{"formula": "Rb₂SnI₅", "sg": "Cm", "xc": "r2SCAN+rVV10", "volume [Å³/atom]": 49.0}
{"formula": "La₃Zn₂Al", "sg": "P4/mmm", "xc": "r²SCAN", "volume [Å³/atom]": 26.9}
{"formula": "Li2MnTiSe4", "sg": "P2/m", "xc": "r²SCAN", "volume [Å³/atom]": 19.3}
{"formula": "Ba₄Sn₃O₁₀", "sg": "Cmce", "xc": "r²SCAN", "volume [Å³/atom]": 16.4}
{"formula": "CsFeAsF₆", "sg": "C2", "xc": "r2SCAN+U", "volume [Å³/atom]": 19.0}
{"formula": "Ba₂Au₄Ge₃Sb", "sg": "P-4m2", "xc": "r²SCAN", "volume [Å³/atom]": 23.8}
{"formula": "Pr₂Zr₂O₅Se₂", "sg": "I4/mmm", "xc": "r²SCAN", "volume [Å³/atom]": 18.5}
{"formula": "Cs₂RbYF₆", "sg": "Fm-3m", "xc": "r²SCAN", "volume [Å³/atom]": 22.5, "experiment": "volume = 22.29 Å³/atom (diffraction)"}
{"formula": "YbIrF6", "sg": "Fm-3m", "xc": "r²SCAN", "volume [Å³/atom]": 17.7}
{"formula": "La₉Al₃N₂", "sg": "P-3m1", "xc": "r²SCAN", "volume [Å³/atom]": 28.0}
{"formula": "Na₃PtO₄", "sg": "P2/c", "xc": "r²SCAN", "volume [Å³/atom]": 11.6}
{"formula": "Gd3CmZr4O14", "sg": "R-3m", "xc": "r²SCAN", "volume [Å³/atom]": 13.5}